Simulation summary

As measured, Si (Fd-3m) has a Poisson's ratio of 0.28 (cubic), a Vickers hardness of 12 GPa, a longitudinal speed of sound of 9101 m/s, a transverse speed of sound of 5420 m/s (average value) and a Debye temperature of 645 K (cubic, single crystal). According to PBE, Si has a polycrystalline Poisson's ratio ν (Hill average) of 0.215, a theoretical Vickers hardness (H<sub>v</sub>, empirical model) of 9.466 GPa, a speed of sound (longitudinal, polycrystalline) of 8.696 km/s, a transverse elastic wave velocity in the polycrystal of 5.242 km/s and a Debye temperature from elastic constants of 631.1 K.
At the PBEsol level, CeRbOSe (No. 25) shows a polycrystalline Poisson's ratio ν (Hill average) of 0.335, a speed of sound (longitudinal, polycrystalline) of 3.128 km/s, a transverse elastic wave velocity in the polycrystal of 1.558 km/s and a Debye temperature from elastic constants of 166.6 K.
Measurements on unstrained HfSrO3 (orthorhombic perovskite, Pnma) find a longitudinal speed of sound of 6118 m/s, or 6.118 km/s (ceramic, 298 K, 91% dense, ultrasonic pulse-echo), a transverse speed of sound of 3531 m/s (ceramic, 298 K, 91% dense, ultrasonic pulse-echo) and a Debye temperature of 490 K (ceramic, from elastic constants, 91% dense, ultrasonic pulse-echo). At the PBE level, HfSrO<sub>3</sub> (No. 221) (in the unit cell of SrTiO<sub>3</sub>) shows a polycrystalline Poisson's ratio ν (Hill average) of 0.298, a speed of sound (longitudinal, polycrystalline) of 7.508 km/s, a transverse elastic wave velocity in the polycrystal of 4.026 km/s and a Debye temperature from elastic constants of 580.7 K.
According to PBE+SOC, SnCsBr<sub>3</sub> (No. 221) (in the unit cell of CsSnI<sub>3</sub>) has a polycrystalline Poisson's ratio ν (Hill average) of 0.192, a speed of sound (longitudinal, polycrystalline) of 2.042 km/s, a transverse elastic wave velocity in the polycrystal of 1.261 km/s and a Debye temperature from elastic constants of 112.3 K.